First-principles data

Compound; Symmetry; System; Functional; V/N [Å³ per atom]; lab value
Ac4Ir2NCl; R-3m, rhombohedral; spin polarization neglected; r²SCAN+D4; 27.4; -
InHf4N3; P63/mmc; -; DFT-r2SCAN; 14.1; -
Ag16PdSn7Se16S8; P1, triclinic; -; r²SCAN+rVV10; 25.4; -
La2Ni4ZnSi3; P4mm, tetragonal; -; DFT-r2SCAN; 16.6; -
Y3ScO6; R-3, rhombohedral; -; DFT-r2SCAN; 14.1; -
Pa2VS6; P2_1/c, monoclinic; -; r²SCAN+rVV10; 20.1; -
2H-SiC; P63mc; -; DFT-r2SCAN; 10.3; volume = 10.34 Å³/atom (diffraction)
TiTa6W5; P2/m; -; DFT-r2SCAN; 16.9; -
MgZn7In8P8S8; P1, triclinic; -; DFT-HSE06; 23.3; -
Pt15ZnSi8; I-4m2, tetragonal; -; DFT-r2SCAN; 15.5; -
Sr3PbO4; Pm-3m, cubic; -; DFT-r2SCAN; 17.3; -
TiVP; Pnma, orthorhombic; -; DFT-r2SCAN; 13.4; -